Calculated properties

monoclinic Li₃Pt₃Ca₅Sr in Cm, under 2 GPa pressure by r²SCAN => cell parameter a 7.309 angstrom, length of lattice vector b 12.66 angstrom, c-axis length 7.270 angstrom, ρ 4.687 g/cm^3, avg. NN distance rNN 2.726 angstrom, shortest Li–neighbor distance in the first coordination shell 2.415 angstrom
orthorhombic Al₄NiPt₂Ru in Cmmm, -1% isotropic strain within the (010) plane by r²SCAN => cell parameter a 5.681 angstrom, length of lattice vector b 12.32 angstrom, c-axis length 3.040 angstrom, ρ 10.27 g/cm^3, avg. NN distance rNN 2.547 angstrom, shortest Ru–neighbor distance in the first coordination shell 2.543 angstrom
orthorhombic CClN in Pmmn, under 3 GPa pressure by HSE06+D3 => cell parameter a 3.539 angstrom, length of lattice vector b 5.224 angstrom, c-axis length 5.503 angstrom, ρ 2.007 g/cm^3, avg. NN distance rNN 1.303 angstrom, shortest N–neighbor distance in the first coordination shell 1.156 angstrom [measured: CClN (Pmmn): a = 3.977, b = 5.684, c = 5.74 Å (diffraction, on the paper's own axes)]
La2NiSb in Pnma by r²SCAN => cell parameter a 8.273 angstrom, length of lattice vector b 4.591 angstrom, c-axis length 11.74 angstrom, ρ 6.825 g/cm^3, avg. NN distance rNN 2.722 angstrom [measured: a = 8.256, b = 4.522, c = 11.955 Å (powder and single-crystal X-ray diffraction, on the paper's own axes)]
Ge5Se7 in C2/m, +3% uniaxial strain along [100] by r²SCAN => cell parameter a 13.26 angstrom, length of lattice vector b 3.699 angstrom, c-axis length 12.33 angstrom, ρ 5.138 g/cm^3, avg. NN distance rNN 2.559 angstrom, shortest Ge–neighbor distance in the first coordination shell 2.525 angstrom
tetragonal copper(I) azide in I4₁/amd, under 2 GPa pressure by r²SCAN+rVV10 => cell parameter a 7.586 angstrom, c-axis length 5.887 angstrom, ρ 4.140 g/cm^3, avg. NN distance rNN 1.377 angstrom, shortest Cu–neighbor distance in the first coordination shell 1.949 angstrom, d_max from Cu to its first coordination shell 1.949 angstrom [measured: CuN3 (I41/a) at ambient pressure: density = 3.26 g/cm³ (293 K)]
orthorhombic PtNiTa₂ in Pmm2, under 2 GPa pressure by r²SCAN => cell parameter a 2.741 angstrom, length of lattice vector b 4.526 angstrom, c-axis length 4.885 angstrom, ρ 16.87 g/cm^3, avg. NN distance rNN 2.717 angstrom, average distance from the Ta site to its 12 nearest neighbors 2.785 angstrom
orthorhombic Cu₃Pt₆WMo₂ in Cmmm, -1% isotropic strain within the (001) plane by r²SCAN => cell parameter a 3.876 angstrom, length of lattice vector b 11.61 angstrom, c-axis length 7.569 angstrom, ρ 16.94 g/cm^3, avg. NN distance rNN 2.685 angstrom, shortest W–neighbor distance in the first coordination shell 2.739 angstrom
monoclinic InAlGa₄Sc₂O₁₂ in C2, +1% strain applied along the [100] axis by r²SCAN => cell parameter a 9.756 angstrom, length of lattice vector b 9.021 angstrom, c-axis length 5.296 angstrom, ρ 5.073 g/cm^3, avg. NN distance rNN 1.884 angstrom, shortest Ga–neighbor distance in the first coordination shell 1.824 angstrom
Fe5CoPd2Ni2 in P4/mmm, +1% biaxial strain in the (001) plane by PBEsol => cell parameter a 2.623 angstrom, c-axis length 17.24 angstrom, ρ 9.354 g/cm^3, avg. NN distance rNN 2.506 angstrom, shortest Fe–neighbor distance in the first coordination shell 2.422 angstrom, d_max from Fe to its first coordination shell 2.647 angstrom
rhombohedral Ga₂In₂SeTe₃ in R3m, -1.2% isotropic strain within the (0001) plane by r²SCAN => cell parameter a 4.180 angstrom, c-axis length 41.96 angstrom, ρ 6.520 g/cm^3, avg. NN distance rNN 2.930 angstrom, shortest In–neighbor distance in the first coordination shell 2.827 angstrom, d_max from In to its first coordination shell 3.097 angstrom
rhombohedral Ni₃RuV₃Si₅ in R3m by PBEsol => cell parameter a 3.796 angstrom, c-axis length 39.59 angstrom, ρ 5.751 g/cm^3, avg. NN distance rNN 2.328 angstrom
BaCaF2 in R-3m by r²SCAN => cell parameter a 4.384 angstrom, c-axis length 18.96 angstrom, ρ 3.400 g/cm^3, avg. NN distance rNN 2.366 angstrom
monoclinic C₃H₅AuClN in P2₁/m, under 4 GPa pressure by HSE06+D3 => cell parameter a 3.970 angstrom, length of lattice vector b 5.860 angstrom, c-axis length 9.818 angstrom, ρ 4.202 g/cm^3, avg. NN distance rNN 1.282 angstrom, shortest C–neighbor distance in the first coordination shell 1.086 angstrom [measured: C3H5AuClN (P21/m): a = 4.463, b = 6.301, c = 10.063 Å (single crystal, 203 K, single-crystal X-ray diffraction, on the paper's own axes)]
triclinic C₆H₉N₅Pd in P-1, under 2 GPa pressure by r²SCAN+D3(BJ) => cell parameter a 6.356 angstrom, length of lattice vector b 7.061 angstrom, c-axis length 8.586 angstrom, ρ 2.325 g/cm^3, avg. NN distance rNN 1.142 angstrom, shortest H–neighbor distance in the first coordination shell 1.016 angstrom [measured: C6H9N5Pd (P-1): a = 6.906, b = 7.371, c = 8.784 Å (150 K, X-ray diffraction, on the paper's own axes)]
monoclinic Al₃In₃As₄P₂ in Cm, under 1 GPa pressure by r²SCAN => cell parameter a 15.20 angstrom, length of lattice vector b 4.084 angstrom, c-axis length 9.763 angstrom, ρ 4.486 g/cm^3, avg. NN distance rNN 2.449 angstrom, shortest In–neighbor distance in the first coordination shell 2.527 angstrom